[revPBE] CdF₃H₃Ti [#47], +1.2% uniaxial strain along [010]: magnetization M = 0.05 μB/atom
[PBEsol] In3Ga3N4Sb2 [Cm], +3% biaxial strain in the (100) plane: longest In bond length in the first coordination shell = 2.237 Å, (100) out-of-plane strain = -2.356 %
[HSE06@PBE] CSi2N4 [P21/m]: calculated bandgap = 3.61 eV
[r2SCAN] As₂GeS₂Te₂ [#8], on the lattice of GeSb2S2Te2: mean nearest-neighbour distance = 2.394 Å, average first-shell bond length around the As site = 2.859 Å
[PBEsol] rutile GeO2 [P42/mnm], at 4 GPa: V/N = 9.3 Å³/atom; vs experiment: GeO2 (P42/mnm) at ambient pressure: volume 9.20 Å³/atom (diffraction)
[rev-vdW-DF2] Pb2Ge2S3Se3 [C2/m]: lattice constant a = 18.47 Å, lattice parameter b = 3.764 Å, c lattice constant = 7.092 Å, density = 6.057 g cm⁻³, mean nearest-neighbour distance = 2.608 Å, lattice angle β of the conventional cell = 96.99 degrees
[MACE-MPA-0 (machine-learned potential)] NiPt₆Si [#123]: V/N = 14.7 Å³/atom
[revPBE] GeO₄Sn [#82], on the lattice of SnSiO4: CBM effective mass = 0.56 m0
[LDA] C₂NbTa [#187], +2.25% biaxial strain in the (10-10) plane: calculated bandgap = 0.00 eV
[PBEsol] Sn3As2 [Pn-3m]: near-Fermi-level density of states (DOS, window half-width ≈ 0.2 eV) = 0.341 states/eV per atom
[revPBE] In3Cu5O4 [Cm], -3% biaxial strain in the (010) plane (remark: doubtful: the average over energy may be far from the value at the Fermi level itself, and can even change the other way): near-Fermi-level density of states (DOS, window half-width ≈ 0.4 eV) = 0.190 states/eV per atom
[PET-OMAD-S (machine-learned potential)] TiZr2TaSi4 [Pmm2]: V/N = 16.2 Å³/atom
[PBEsol] AuH [#186]: V/N = 11.6 Å³/atom
[LDA] CN₂Ti₃ [#11]: near-Fermi-level density of states (DOS, window half-width ≈ 0.4 eV) = 0.336 states/eV per atom
[LDA] Mn₂PSbSe₆ [#146], +2.4% biaxial strain in the (0001) plane: magnetization M = 0.81 μB/atom
[PBE] AuSe [#194]: near-Fermi-level density of states (DOS, window half-width ≈ 0.2 eV) = 0.652 states/eV per atom
[PBEsol] NbP [#109], at 2.5 GPa: V/N = 15.3 Å³/atom
[MACE-MPA-0 (machine-learned potential)] As₇Ga₆In [#160], at 8 GPa: V/N = 22.1 Å³/atom
[PBEsol] PbV2O6 [Pnma], +2.4% shear strain between [001] and [010]: mh* (harmonic average over directions) = 1.674 m0, strain energy = 0.998 meV/atom, stress in shear = 1.062 GPa
[r2SCAN] BaO₅Sr₂V [#140]: maximum atom-resolved spin moment = 0.920 μB
[PBE] alpha-CTa₂, +1% biaxial strain in the (0001) plane: V/N = 14.1 Å³/atom; vs experiment: unstrained CTa2 (P-3m1): volume 13.77 Å³/atom (293 K, diffraction)
[r2SCAN] H₂MnO₂, atomically thin sheet, +2% biaxial strain in its plane: calculated bandgap = 1.02 eV
[PBE] Hf₂MoN₄W [#12]: V/N = 10.9 Å³/atom
[PET-MAD-S 1.6 (machine-learned potential)] SSn [#62]: V/N = 25.3 Å³/atom; vs experiment: volume 24.31 Å³/atom (diffraction)
[PBEsol] cubic perovskite CaF₃Tl: Poisson's ratio (Hill) = 0.307, longitudinal sound speed in the polycrystalline material = 3.979 km/s, polycrystalline transverse sound velocity = 2.098 km/s, Debye characteristic temperature from elastic data = 269.6 K
[SevenNet-l3i5 (machine-learned potential)] Ba₂O₆SnTi [#225]: bulk elastic modulus = 150 GPa
[LDA] AlBC₂Na₂ [#187], at 6 GPa (remark: doubtful): frequency of the lowest Γ-point optical mode (negative values denote imaginary frequencies) = 139.5 1/cm
[TPSS] WMoO6 [P4/n]: E_f = -1.97 eV/atom
[LDA] Cd₂CuMn [#123]: near-Fermi-level density of states (DOS, window half-width ≈ 0.2 eV) = 0.573 states/eV per atom, spin polarization P close to the Fermi level = -48.51 %, maximum atom-resolved spin moment = 4.011 μB
[LDA] Ge₄SSe₂Te [#6], +0.5% uniaxial strain along [010]: mh* (harmonic average over directions) = 0.534 m0
[PBE] Rb3NbSe4 [I-42m], at 1.5 GPa: CBM effective mass = 1.04 m0
[GLLB-SC] GeSi7C8 [P3m1]: mh* (harmonic average over directions) = 0.712 m0